Within rVV10, NbSeSnTe3 [P3m1] is found to have a volume of 29.0 Å³ per atom.
Within DFT (LDA), NbGa [P21/m] is found to have a volume of 15.8 Å³ per atom.
Within HSE06+D3(BJ), skippenite (Bi2Se2Te) (-0.75% (0001) biaxial strain) is found to have a volume of 28.7 Å³ per atom. When unstrained Bi2Se2Te (R-3m) is measured, the volume is 29.43 Å³/atom (diffraction).
CaRh3SiGe [P-6m2] was studied in hybrid DFT (HSE06), where its volume equals 16.5 Å³ per atom.
Within HISS, SrCa2Ga2As4 [C2/m] is found to have a volume of 26.6 Å³ per atom.
Ag2CuNi [P4/mmm] was studied in r²SCAN+rVV10, where its volume equals 13.8 Å³ per atom.
BeSTe2Zn2 [P63mc] (-1.5% (11-20) biaxial strain) was studied in DFT (r2SCAN), where its volume equals 23.1 Å³ per atom.
Within r²SCAN+rVV10, Au4MgSn [F-43m] is found to have a volume of 19.5 Å³ per atom.
AgInSe2 [R-3m] (+1.5% biaxial strain in the (11-20) plane) was studied in DFT (LDA), where its volume equals 21.9 Å³ per atom. When unstrained AgInSe2 (I-42d) is measured, the volume is 27.27 Å³/atom (diffraction).
RuV3 [Immm] was studied in hybrid DFT (HSE06), where its volume equals 13.0 Å³ per atom.
Within DFT-PBEsol, Ir4Mg3Zr [P4/mmm] is found to have a volume of 15.3 Å³ per atom.
Within WC, O8Rb2Se2Sr [R-3m] is found to have a volume of 16.2 Å³ per atom.
Ba4OP2 [Cmce] (+1% (001) biaxial strain) was studied in B1WC, where its volume equals 30.8 Å³ per atom.
MoPdV [P4/nmm] was studied in PET-OMAD-S (machine-learned potential), where its volume equals 14.3 Å³ per atom.
Within DFT-PBEsol, AlRu4Ti5 [P4/mmm] is found to have a volume of 14.4 Å³ per atom.
Within DFT (r2SCAN), B2GaP2Sb [P3m1] is found to have a volume of 16.6 Å³ per atom.
HfAu2 [I4/mmm] was studied in DFT-PBEsol, where its volume equals 17.9 Å³ per atom.
P5Ta3 [Cmcm] (+3% (010) biaxial strain) was studied in TM (remark: doubtful: this method may have relaxed the cell to another structure than the given one), where its volume equals 17.4 Å³ per atom.
Within MACE-MPA-0 (machine-learned potential), NiAs-type magnesium selenide [P63/mmc] (+3% (0001) biaxial strain) is found to have a volume of 22.1 Å³ per atom.
Within HSE03, Ge3Pb2Si [P3m1] is found to have a volume of 28.2 Å³ per atom.
Within DFT (LDA), Ag2Al2La [I4/mmm] (+0.75% (110) biaxial strain) is found to have a volume of 20.5 Å³ per atom.
Within DFT-PBEsol, AlSnTi2 [I-4m2] is found to have a volume of 17.3 Å³ per atom.
Within MACE-MPA-0 (machine-learned potential), hafnium diselenide [Pbca] is found to have a volume of 22.7 Å³ per atom.
As2Te3 [C2/m] was studied in rVV10, where its volume equals 29.7 Å³ per atom.